## α-Sn
CHGNet 0.3.0 (machine-learned potential) results
c<sub>11</sub>: 38.18 GPa
c<sub>12</sub>: 44.80 GPa
c<sub>44</sub>: -10.01 GPa
measured: C11 69 GPa (cubic, single crystal), C12 29 GPa (diamond), C44 32 GPa (inelastic neutron scattering data)

## CN<sub>5</sub>Zr<sub>6</sub> [No. 10], neutral zirconium vacancy (V<sub>Zr</sub>) (site 2 of 4), 24-atom cell, from the pure elements
DFT (r2SCAN) results
remark: doubtful: it includes the strain energy of another functional's geometry
energy of formation: 3.5 eV

## Co<sub>3</sub>Ge<sub>2</sub>SiTi<sub>3</sub> [No. 143], neutral germanium vacancy (V<sub>Ge</sub>) (next to 3 Co and 6 Ti), 27-atom cell, from the pure elements
rev-vdW-DF2 results
remark: doubtful: it includes the strain energy of another functional's geometry
energy of formation: 2.7 eV

## RuCoSi2 [P4/mmm]
DFT (PBE) results
DOS within ~0.2 eV of E<sub>F</sub>: 0.439 states/eV per atom
Fermi velocity averaged over the Fermi surface: 4.074 10⁵ m/s
Hill-averaged shear modulus G<sub>H</sub>: 79.21 GPa
Young's modulus (Voigt–Reuss–Hill average): 213.6 GPa
c<sub>11</sub>: 360.7 GPa
c<sub>12</sub>: 186.9 GPa

## BiSb<sub>7</sub>Se<sub>3</sub>Te<sub>3</sub> [No. 8]
DFT-LDA results
average volume per atom: 29 Å³ per atom

## PdNiGe2 [Pmc21], (010) surface, 6.0 Å film
DFT (PBEsol) results
vacuum work function: 4.3 eV

## AsGa<sub>3</sub>P<sub>2</sub> [No. 156], gallium-site tin (Sn<sub>Ga</sub>) (next to 4 P), 1 in 12
MS2 results
remark: doubtful: it includes the strain energy of another functional's geometry
ΔE<sub>sub</sub>: 1.7 eV

## AsGaInP [No. 156], (11-20)-oriented surface, 8.1 Å film
PW91 results
E<sub>vac</sub> − E<sub>VBM</sub>: 5.2 eV

## Mg3ZnS4 [P-1]
MACE-MPA-0 (machine-learned potential) results
average volume per atom: 17 Å³ per atom

## Al<sub>2</sub>Ni, slab model of the (001) surface, about 12 Å thick ({001} on the underlying tetragonal axes), with In for the outermost Al
DFT (PBE) results
nearest-neighbor distance averaged over all atoms: 2.596 Å
thickness between the outermost atoms: 11.67 Å
substituent–host nearest-neighbor distance in the film: 2.951 Å

## GdYGe<sub>2</sub> [Amm2, #38]
DFT (PBEsol) results
DOS within ~0.2 eV of E<sub>F</sub>: 0.571 states/eV per atom
Fermi velocity averaged over the Fermi surface: 4.006 10⁵ m/s
spin polarisation in the vicinity of the Fermi level: -12.57 %
highest spin moment of any atom: 6.999 μ_B

## Cd<sub>3</sub>Hg<sub>3</sub>S<sub>3</sub>Se<sub>2</sub>Te [No. 157], (10-10)-oriented surface, 19.3 Å film
DFT (PBEsol) results
CBM depth below vacuum: 5.0 eV

## AgCl [No. 186], (10-10)-oriented surface, 14.5 Å film
RPBE+D3 results
CBM depth below vacuum: 4.7 eV
measured: AgCl (Fm-3m): electron affinity 3 eV

## Cs3SrPb2Cl9 [P-3m1]
DFT (PBEsol) results
average volume per atom: 36 Å³ per atom

## MgAlInTiN<sub>4</sub> [P3m1, No. 156]
rSCAN results
calculated energy gap: 0.6 eV

## Au5CuSn6 [P-3m1], neutral Sn vacancy (site 1 of 3), 36-atom cell
PW91 results
DOS within ~0.4 eV of E<sub>F</sub>: 0.366 states/eV per atom

## HfN<sub>5</sub>Ti<sub>2</sub>Zr<sub>2</sub> [No. 166]
DFT (PBE) results
DOS within ~0.4 eV of E<sub>F</sub>: 0.355 states/eV per atom

## CGe<sub>7</sub> [No. 215]
DFT (PBE) results
average volume per atom: 21 Å³ per atom

## Mo<sub>2</sub>SSe<sub>7</sub>W<sub>2</sub> [No. 156], neutral selenium vacancy (V<sub>Se</sub>) (site 4 of 7), 36-atom cell, from the pure elements
DFT (PBE) results
remark: doubtful: it includes the strain energy of another functional's geometry
energy of formation: 2.7 eV

## rock-salt BrNa [No. 225]
MACE-MPA-0 (machine-learned potential) results
average volume per atom: 28 Å³ per atom
measured: volume 26.65 Å³/atom (305 K, diffraction)

## ordered Si<sub>0.5</sub>Ge<sub>0.125</sub>Sn<sub>0.375</sub> [No. 3]
GFN1-xTB (tight binding) results
bulk modulus B: 69 GPa

## MgCd, (110) film, about 8 Å thick
DFT (PBE) results
DOS within ~0.2 eV of E<sub>F</sub>: 0.382 states/eV per atom

## HT-clinoenstatite MgO<sub>3</sub>Si, (001)-oriented surface, 7.4 Å film
DFT (PBE) results
E<sub>vac</sub> − E<sub>VBM</sub>: 5.9 eV

## NbTe<sub>4</sub>W, freestanding sheet
PW91 results
remark: doubtful
DOS within ~0.4 eV of E<sub>F</sub>: 0.549 states/eV per atom

## AgAl [No. 187], (11-20)-oriented surface, 5.9 Å film
MACE-MPA-0 (machine-learned potential) results
γ<sub>surf</sub>: 0.8 J m⁻²

## MgCdZn2Te4 [Cm], (010) surface, 6.7 Å film
WC results
E<sub>vac</sub> − E<sub>VBM</sub>: 5.4 eV

## cubic NSc
DFT-LDA results
calculated HOMO-LUMO gap: 0.125 eV

## AgCu, slab model of the (001) surface, about 9 Å thick, with Ir for the outermost Ag
DFT (PBEsol) results
vacuum work function: 5.5 eV

## CdO<sub>3</sub>Pd [No. 9], (010)-oriented surface, 7.1 Å film
DFT (PBEsol) results
nearest-neighbor distance averaged over all atoms: 1.958 Å
height difference between the highest and lowest nuclei in the film: 5.202 Å
shortest interatomic contact: 1.908 Å

## Cu<sub>2</sub>GaO<sub>4</sub>Sc [No. 164], (11-20)-oriented surface, 4.6 Å film
hybrid DFT (HSE06) results
calculated minimum vertical band gap: 2.236 eV

## ordered Ge<sub>0.5</sub>Si<sub>0.5</sub>O<sub>2</sub> [No. 65], (010)-oriented surface, 6.2 Å film
rev-vdW-DF2 results
E<sub>vac</sub> − E<sub>VBM</sub>: 8.2 eV

## HfO<sub>4</sub>Si [No. 186]
DFT (r2SCAN) results
average volume per atom: 23 Å³ per atom
measured: HfO4Si (I41/amd): volume 10.73 Å³/atom (diffraction)